| compound | symmetry | system | theory | result | measured |
|---|---|---|---|---|---|
| trigonal Zr7W6O30 | P3 | - | PBEsol | elastic constant C33 175.4 GPa; elastic constant C44 76.23 GPa; Poisson's ratio (Hill) 0.257; polycrystalline longitudinal elastic wave velocity v_l 5.461 km/s; transverse elastic wave velocity in the polycrystal 3.125 km/s; Debye temperature derived from elastic moduli 430.3 K | - |
| wurtzite CdTe | - | - | DSH | calculated lowest direct bandgap 1.696 eV | CdTe (wurtzite, P63mc): band gap = 1.53 eV (nanostructure, micro-photoluminescence) |
| Li3MgRu4Zn4 | Cm | - | r2SCAN | atomic volume 13.5 Å3/atom | - |
| Rb3RhH6 | Fm-3m | at 1.5 GPa | r2SCAN | atomic volume 15.6 Å3/atom | - |